Q: What does MS-PBEl give for Ga4 Ge1 O10 Si1 in No. 2?
A: The calculated width of the largest electronic gap close to E_F is 3.331 eV and the calculated energy separation between the highest filled and lowest empty states is 3.331 eV.

Q: What does HISS give for SrWO4 in C2/c (remark: doubtful: the cell isn't fully relaxed)?
A: The calculated width of the largest electronic gap close to E_F is 7.058 eV and the calculated energy separation between the highest filled and lowest empty states is 7.058 eV.

Task: estimate the HSE result for a V_Nb^0 center (site 2 of 3) in Nb3 O10 Ta1 in No. 1 (28 atoms/cell).
Answer: calculated width of the largest electronic gap close to E_F 4.074 eV, calculated energy separation between the highest filled and lowest empty states 4.074 eV, M_tot per cell 1 Bohr magnetons and max. atomic spin moment m_s 0.414 Bohr magnetons

Task: estimate the r²SCAN+D3(BJ) result for a Ca_Mg center (site 2 of 2) in Cd1 Mg3 O4 in No. 31 (1 in every 12 substituted).
Answer: calculated width of the largest electronic gap close to E_F 2.681 eV and calculated energy separation between the highest filled and lowest empty states 2.681 eV

Task: estimate the HSE result for a F_i^0 center in Ga1 Ge1 Na1 O4 in No. 82 (35 atoms/cell).
Answer: calculated width of the largest electronic gap close to E_F 3.014 eV, calculated energy separation between the highest filled and lowest empty states 3.014 eV, M_tot per cell 1 Bohr magnetons and max. atomic spin moment m_s 0.681 Bohr magnetons

Task: estimate the HSE result for Si substituting for O (next to 1 Ni) in Ba3NiO4 in R-3c (6.25% Si).
Answer: calculated width of the largest electronic gap close to E_F 1.363 eV, calculated energy separation between the highest filled and lowest empty states 1.363 eV, M_tot per cell 8 Bohr magnetons and max. atomic spin moment m_s 1.539 Bohr magnetons

Task: estimate the HSE result for a neutral O interstitial in La2BiO5 in P1 (32-atom cell).
Answer: calculated width of the largest electronic gap close to E_F 2.493 eV and calculated energy separation between the highest filled and lowest empty states 2.493 eV

Experimentally, undoped Bi1 Cl5 Hg4 S2 (P21) has a band gap of 2.52 eV (powder, diffuse reflectance).
Task: estimate the GW (G0W0 from PBE) result for a Pb_Hg center (site 2 of 4) in Bi1 Cl5 Hg4 S2 in No. 4 (1 in every 8 substituted).
Answer: calculated width of the largest electronic gap close to E_F 3.435 eV and calculated energy separation between the highest filled and lowest empty states 3.435 eV